Calculated properties

Task: estimate the PET-MAD-S 1.6 (machine-learned potential) result for GaCuBr4 (I-4, tetragonal).
Answer: bulk modulus 11 GPa

Q: What does DFT-r2SCAN give for AlCoSc2 (P4/mmm, tetragonal)?
A: The bulk modulus is 85 GPa.

Task: estimate the SevenNet-l3i5 (machine-learned potential) result for Cu3Co (Pmmn, orthorhombic) (remark: not the ground state).
Answer: bulk modulus 190 GPa

Q: What does DFT-r2SCAN give for Mn3Ge (Pm-3n, cubic) (same cell size and shape as Mo3Ge)?
A: The bulk modulus is 82 GPa.
Experiment gives unstrained Mn3Ge (hexagonal kagome, antiferromagnetic, P63/mmc) a bulk modulus of 65.9 GPa (single crystal, 300 K, resonant ultrasound spectroscopy).

Q: What does PET-OMAD-S (machine-learned potential) give for SnAgCs2Br5Cl (I4mm, tetragonal)?
A: The bulk modulus is 28 GPa.

Task: estimate the PBEsol+U result for NiLiO6I (P312, trigonal).
Answer: bulk modulus 74 GPa

Q: What does HSE06+D3(BJ) give for TaLuS4 (P2/m, monoclinic) (same cell size and shape as ScTaS4)?
A: The bulk modulus is 57 GPa.

Task: estimate the PET-MAD-S 1.6 (machine-learned potential) result for Mg3Sr3SeTeS4 (C2, monoclinic).
Answer: bulk modulus 53 GPa

Task: estimate the MACE-MPA-0 (machine-learned potential) result for CuNa2Cl3 (I4/mmm, tetragonal).
Answer: bulk modulus 25 GPa

Q: What does rVV10 give for CdI2-type silicon disulfide?
A: The bulk modulus is 46 GPa.

Q: What does DFT-r2SCAN give for aluminum antimonide?
A: The bulk modulus is 56 GPa.
When it is measured, the bulk modulus is 59 GPa (polycrystal, 298 K).

Task: estimate the SevenNet-l3i5 (machine-learned potential) result for Co2N (Pnnm).
Answer: bulk modulus 269 GPa

Q: What does PET-OMat-S (machine-learned potential) give for GaFeMnV (F-43m, cubic)?
A: The bulk modulus is 193 GPa.

Q: What does rev-vdW-DF2 give for ZnGeSe (P3m1, trigonal)?
A: The bulk modulus is 51 GPa.

Task: estimate the DFT-PBEsol result for CoRhMnGe (F-43m, cubic).
Answer: bulk modulus 219 GPa

Q: What does PET-OMAD-S (machine-learned potential) give for Sn6Se5Te (P-3m1, trigonal)?
A: The bulk modulus is 51 GPa.

Q: What does PET-OMat-S (machine-learned potential) give for Pd6FeMg (I4mm, tetragonal)?
A: The bulk modulus is 137 GPa.

Task: estimate the MACE-MPA-0 (machine-learned potential) result for TaGeNi12Ga2 (I4/mmm).
Answer: bulk modulus 188 GPa

Q: What does MACE-MPA-0 (machine-learned potential) give for Hf4Ta2TiZrGe4 (Pmm2, orthorhombic)?
A: The bulk modulus is 139 GPa.

Q: What does SevenNet-l3i5 (machine-learned potential) give for Pb2Ba2Sb2O (I4/mmm, tetragonal)?
A: The bulk modulus is 37 GPa.

Q: What does PET-OMat-S (machine-learned potential) give for Zn2Sn3Te5 (R-3m, rhombohedral)?
A: The bulk modulus is 42 GPa.

Task: estimate the SevenNet-l3i5 (machine-learned potential) result for Ti2Nb2CoAl7 (Imm2).
Answer: bulk modulus 130 GPa

Task: estimate the MACE-MPA-0 (machine-learned potential) result for In4GaAs3P2 (Imm2).
Answer: bulk modulus 71 GPa

Q: What does PET-OMAD-S (machine-learned potential) give for Ti2WMo3C6 (P-3m1, trigonal)?
A: The bulk modulus is 295 GPa.

Task: estimate the SevenNet-l3i5 (machine-learned potential) result for Na2BePbP2 (P3m1).
Answer: bulk modulus 36 GPa

Task: estimate the SevenNet-0 (machine-learned potential) result for Cu4Pd4La3 (Immm, orthorhombic).
Answer: bulk modulus 85 GPa

Task: estimate the PET-OMAD-S (machine-learned potential) result for Cu4P3S4 (P-1).
Answer: bulk modulus 52 GPa

Task: estimate the MACE-MPA-0 (machine-learned potential) result for Hg2Zn2SeTe3 (P3m1, trigonal).
Answer: bulk modulus 41 GPa

Task: estimate the DFT-PBEsol result for Ni7Fe (P-6m2, hexagonal).
Answer: bulk modulus 226 GPa

Q: What does DFT-r2SCAN give for Co3Fe5 (I4/mmm, tetragonal)?
A: The bulk modulus is 205 GPa.

Task: estimate the HSE06+D3 result for neon (P6_3/mmc, hexagonal) (at 1.5 GPa).
Answer: bulk modulus 13 GPa
In the lab, Ne (Fm-3m) at ambient pressure shows a bulk modulus of 1.1 GPa.

Task: estimate the PET-OMAD-S (machine-learned potential) result for Ga7N3P3As (Imm2, orthorhombic).
Answer: bulk modulus 107 GPa